{"formula": "AuCuSn₂", "sg": "P3̄m1", "case": "-0.8% (0001) biaxial strain", "experiment": "unstrained AuCuSn2 (P-3m1): a = 4.26, c = 5.269 Å (single crystal, X-ray diffraction)", "xc": "GGA-PBE", "length of lattice vector a [Å]": 4.275, "unit-cell parameter c [Å]": 5.365, "calculated density [g/cm3]": 9.736, "average nearest-neighbor distance [Å]": 2.718, "shortest bond length from Cu to its first coordination sphere [Å]": 2.683, "distance from copper to the furthest atom in its first coordination sphere [Å]": 2.753}